DFT results

crystal  space group  system  observed  method  remark  result
orthorhombic IrPdSi₂  Pmc2₁  -  -  PBEsol  -  V/N 14.3 A^3/atom
tetragonal KLiO  P4/nmm  -  -  PBEsol  -  V/N 12.8 A^3/atom
hexagonal YAu₅  P6̄2m  -  -  PBEsol  -  C44 19.51 GPa; direction-averaged Drude plasma frequency 5.591 eV; bare in-plane plasma frequency ωp,ab 4.962 eV; c-axis unscreened plasma energy 6.673 eV; mean ρ0 × λ over crystal directions 12.43 10⁻¹⁶ Ω m²; basal-plane ρλ 14.14 10⁻¹⁶ Ω m²
TiSiO4  P63mc  -  -  r2SCAN  -  lattice parameter a 5.588 Å; cell parameter along the c axis 9.105 Å; density 1.887 g/cm3; average nearest-neighbor distance 1.649 Å
tetragonal ordered Hf₀.₅Zr₀.₅SiO₄  I4̄  (001) biaxial strain, ε = +2.4%  -  HSE06  -  calculated band gap Eg 5.90 eV
tetragonal SrCu₂O₂  I4₁/amd  uniaxially strained by -1.6% along [110]  -  rigid-ion Morse (force field)  doubtful: it relaxed to a cell whose proportions differ from the given one's by over 8%  V/N 13.6 A^3/atom
tetragonal KN₃  P4/mmm  -  KN3 (I4/mcm): volume = 16.62 Å³/atom (diffraction)  PET-OMat-S (machine-learned potential)  -  V/N 18.3 A^3/atom
KMgZnBO3Br2  R3  -  -  SevenNet-l3i5 (machine-learned potential)  -  ΔHf -2.05 eV/atom
rhombohedral Cs₃K₂AuSb₂  R3̄m  (0001) biaxial strain, ε = +2.4%  -  RS-DDH  -  calculated band gap Eg 1.67 eV
triclinic TlTeH  P1̄  (100) biaxial strain, ε = -0.8%  -  rVV10  -  lowest Γ-point phonon frequency excluding acoustic modes (imaginary reported as negative) 20.39 cm⁻¹
tetragonal CuGaAl  P4/nmm  -  -  mBEEF  -  V/N 15.7 A^3/atom
trigonal V₂PtS₄Se₂  P3m1  -  -  LDA  -  total magnetic moment per atom 0.21 μB per atom
orthorhombic ordered MoSn₁.₅Ge₀.₅  Fmm2  -  -  PBEsol  -  ΔHf -0.03 eV/atom
Na2Rb2SSe  P4mm  -  -  AK13  -  mean electronic dielectric constant ε∞ 2.723; mean long-wavelength refractive index 1.650
wurtzite GaP  P6₃mc  -  GaP (wurtzite, P63mc): band gap = 2.13 eV (nanostructure, 4 K)  evGW0@PBEsol  -  calculated minimum vertical band gap 2.267 eV
tetragonal TiCrIr₆  P4/mmm  -  -  PET-OMat-S (machine-learned potential)  -  V/N 14.2 A^3/atom
NiAs-type BaO  -  uniaxially strained by +1.2% along [11̄00]  -  PBEsol+D3(BJ)+SOC  -  strain-induced change in total energy 0.671 meV atom⁻¹; uniaxial normal stress (compression negative) 0.937 GPa
triclinic MgZn₅S₂Se₂Te₂  P1  -  -  r²SCAN+D4  -  conduction-band effective mass 0.16 m_0
rhombohedral SrAgCu₂  R3̄m  -  -  r²SCAN+SOC  doubtful: it includes the strain energy of another functional's geometry  ΔHf -0.06 eV/atom
tetragonal Rb₂PdF₅  P4/mmm  pressure: 7.5 GPa  -  PBEsol  without LO-TO splitting  top zone-centre optical mode 585 cm⁻¹
tetragonal SrCa₂Ga₃  P4/mmm  -  -  WC  -  ΔHf -0.42 eV/atom
orthorhombic CaAuLi  Imm2  pressure: 1.5 GPa  -  PBEsol  without LO-TO splitting  top zone-centre optical mode 384 cm⁻¹
trigonal Mg₂Sc₂S₂Se₃  P3̄m1  -  -  r²SCAN+D3(BJ)-ATM  -  conduction-band effective mass 3.91 m_0
rhombohedral TaS₂  R3̄m  -  TaS2 (hexagonal): density = 6.86 g/cm³ (298 K)  r²SCAN+rVV10  -  lattice parameter a 3.365 Å; cell parameter along the c axis 18.22 Å; density 6.834 g/cm3; average nearest-neighbor distance 2.467 Å; average distance between Ta and its 6 nearest neighbours 2.467 Å
monoclinic K₂Na₂SnO₄  C2/m  -  -  PBEsol  -  V/N 15.9 A^3/atom
rhombohedral Pd₃Se₂  R32  pressure: 2.5 GPa  -  HSE06  -  calculated band gap Eg 0.00 eV
monoclinic LuTaS₄  C2/c  uniaxially strained by +1% along [001]  -  MS0  -  calculated band gap Eg 0.77 eV
rhombohedral BaIr₂Pd  R3m  -  -  vdW-DF-C09  -  calculated band gap Eg 0.00 eV
tetragonal LaCu₂BiO₂Se₂  P4mm  (100) biaxial strain, ε = +1%  -  r²SCAN+D3(BJ)  -  V/N 17.6 A^3/atom
W3Fe5  P4/mmm  at 3 GPa  -  EAM (force field)  -  lowest Γ-point phonon frequency excluding acoustic modes (imaginary reported as negative) 77.64 cm⁻¹
Nb4GeSn3  P-43m  -  -  HSE06  -  lowest Γ-point phonon frequency excluding acoustic modes (imaginary reported as negative) -64.77 cm⁻¹
orthorhombic Sr₂AgGa₃  Pmm2  -  -  r2SCAN  -  density of states within about 0.2 eV of the Fermi energy 0.533 states/eV per atom; direction-averaged Drude plasma frequency 4.154 eV; mean ρ0 × λ over crystal directions 17.53 10⁻¹⁶ Ω m²